{"compound": "CdZn3Se2Te2(010) surface", "space_group": "Cm", "system": "8.4 Å thin film", "method": "HSE06", "surface energy [J/m²]": 0.2}
{"compound": "Mg2LaZn4(100) surface", "space_group": "I4/mmm", "system": "6.9 Å thin film", "method": "optB88-vdW", "work function [eV]": 3.3}
{"compound": "Al4Si4Te3Se", "space_group": "Pm", "method": "r2SCAN+rVV10", "calculated band gap [eV]": 1.2}
{"compound": "MgAuAg3", "space_group": "C2/c", "method": "AM05", "density of states within about 0.4 eV of the Fermi level [states/eV per atom]": 0.270}
{"compound": "Ca2SnO4", "space_group": "Pbam", "system": "Se atom occupying a Sn lattice site, 1/4 substitution", "method": "r2SCAN", "lattice constant a [Å]": 5.770, "lattice constant b [Å]": 9.690, "lattice constant c [Å]": 3.288, "mean distance from the doped site to its 6 nearest neighbours [Å]": 2.175, "change in volume per atom [%]": 0.841}
{"compound": "CaLaAgSe3", "space_group": "Cmcm", "system": "neutral Ag-on-La antisite, relative to the pure elements, supercell of 36 atoms", "method": "vdW-DF-C09", "remark": "doubtful: it includes the strain energy of another functional's geometry", "formation energy [eV]": 6.7}
{"compound": "KP2BiS6", "space_group": "P21", "system": "neutral vacancy on the Bi sublattice, 40-atom supercell", "method": "PBEsol", "calculated widest gap near the Fermi level [eV]": 1.965, "calculated gap between filled and empty levels [eV]": 0.000, "experiment": "undoped KP2BiS6 (P21): band gap = 2.3 eV (powder, 295 K, UV-vis diffuse reflectance)"}
{"compound": "Cu7Zn2Ga2", "space_group": "Imm2", "system": "(010) surface, 10.8 Å film", "method": "MS-B86bl", "density of states within about 0.2 eV of the Fermi level [states/eV per atom]": 0.293}
{"compound": "Pt5In(010) surface", "space_group": "Cmmm", "system": "11.9 Å thin film", "method": "PBEsol", "surface energy [J/m²]": 2.2}
{"compound": "Y4Ni3Bi8", "space_group": "P-4m2", "method": "HSE06", "density of states within about 0.4 eV of the Fermi level [states/eV per atom]": 0.443}
{"compound": "Pd2NiGe4(11-20) surface", "space_group": "R-3m", "system": "9.6 Å thin film", "method": "HSE12s", "density of states within about 0.2 eV of the Fermi level [states/eV per atom]": 0.389}
{"compound": "Mg2TaPd9", "space_group": "P4/mmm", "system": "neutral vacancy on the Pd sublattice (site 2 of 4), 24-atom supercell", "method": "PBEsol", "density of states within about 0.4 eV of the Fermi level [states/eV per atom]": 0.630}
{"compound": "Hf4SiP(101) surface", "space_group": "P4/mcc", "system": "8.1 Å thin film", "method": "BLYP", "density of states within about 0.2 eV of the Fermi level [states/eV per atom]": 0.698}
{"compound": "W2B", "space_group": "I4/mcm", "system": "Al atom occupying a B lattice site, 1/8 substitution", "method": "r2SCAN", "lattice constant a [Å]": 5.631, "lattice constant c [Å]": 4.776, "mean distance from the doped site to its 10 nearest neighbours [Å]": 2.461, "change in volume per atom [%]": 2.917}
{"compound": "21R-SiC", "space_group": "R3m", "system": "In substituting for Si (site 5 of 7), 3.57% In", "method": "r2SCAN", "lattice constant a [Å]": 3.093, "lattice constant c [Å]": 53.30, "mean distance from the doped site to its 4 nearest neighbours [Å]": 2.118, "change in volume per atom [%]": 1.768}
{"compound": "Ge2BiGaTe5", "space_group": "R3m", "system": "Al atom occupying a Ge lattice site (site 1 of 2), x_Al = 12.5%", "method": "rVV10", "density of states within about 0.4 eV of the Fermi level [states/eV per atom]": 0.364}
{"compound": "In5GaP5Sb", "space_group": "Pmm2", "system": "neutral vacancy on the In sublattice (site 2 of 5), relative to the pure elements, supercell of 24 atoms", "method": "LDA", "remark": "doubtful: it includes the strain energy of another functional's geometry", "formation energy [eV]": 2.6}
{"compound": "Ca2HfIr3", "space_group": "P63/mmc", "system": "neutral Hf-on-Ir antisite, relative to the pure elements, supercell of 36 atoms", "method": "SevenNet-0 (machine-learned potential)", "formation energy [eV]": 1.9}
{"compound": "MgSc4Ag", "system": "slab cut parallel to the (101) plane, with a thickness of about 13 Å", "method": "PBEsol", "work function [eV]": 3.2}
{"compound": "K3Na2I5(010) surface", "space_group": "Immm", "system": "10.3 Å thin film", "method": "GAM", "ionization potential [eV]": 5.6}
{"compound": "ZnCd3STe3", "space_group": "R3m", "method": "Stillinger-Weber (force field)", "shear modulus (Hill average) [GPa]": 22.87, "Young's modulus (Hill average) [GPa]": 59.47, "highest zone-centre vibration of the computed cell [cm⁻¹]": 382.2, "energy of mixing from Cd4STe3 and Zn4STe3 in the P-43m structure [meV/atom]": 9.205, "Poisson's ratio (Hill average)": 0.300, "longitudinal speed of sound in a polycrystal [km/s]": 3.766}
{"compound": "Hf3Zr2CN4(110) surface", "space_group": "I4/mmm", "system": "9.1 Å thin film", "method": "HSE12s", "remark": "doubtful: it includes the strain energy of another functional's geometry", "surface energy [J/m²]": 1.6}
{"compound": "GeC", "space_group": "P42/mnm", "method": "r2SCAN", "remark": "doubtful", "elastic constant C11 [GPa]": 320.7, "Poisson's ratio (Hill average)": 0.201, "longitudinal speed of sound in a polycrystal [km/s]": 7.858}
{"compound": "Hf3PtS8", "system": "sheet", "method": "r2SCAN", "electron affinity [eV]": 5.1}
{"compound": "Mg5PdCu4", "space_group": "P4/mmm", "method": "PBEsol", "bulk modulus [GPa]": 81}
{"compound": "CoAsO4", "space_group": "C2/m", "system": "two-dimensional crystal, 4 ML", "method": "HSE06+D3", "mean distance to the nearest neighbour [Å]": 1.837, "height between the outermost atoms [Å]": 15.90, "mean spacing of the layers [Å]": 4.652}
{"compound": "Sn2HfSiO6", "space_group": "R3", "system": "two-dimensional crystal, 3 ML", "method": "rVV10", "remark": "doubtful", "electron affinity [eV]": 2.6}
{"compound": "NaTmS2O8", "space_group": "P21/m", "system": "(010) surface, 10.3 Å film", "method": "PBEsol", "ionization potential [eV]": 7.0}
{"compound": "In2AlF6", "space_group": "C2/m", "system": "(010) surface, 14.5 Å film", "method": "PBEsol", "calculated band gap [eV]": 0.0}
{"compound": "Zn2Al7(10-10) surface", "space_group": "P-31m", "system": "16.9 Å thin film", "method": "r2SCAN+D3(BJ)", "surface energy [J/m²]": 1.2}
{"compound": "TaSnS3Se", "space_group": "P3m1", "system": "Cl atom occupying a S lattice site (site 2 of 3), 1/12 substitution", "method": "rVV10", "substitution energy [eV]": -0.2}
{"compound": "Ca2Rh4NiB4", "space_group": "Fmmm", "system": "Au atom occupying a Rh lattice site (site 1 of 2), 1/12 substitution", "method": "r2SCAN+rVV10", "density of states within about 0.4 eV of the Fermi level [states/eV per atom]": 0.204}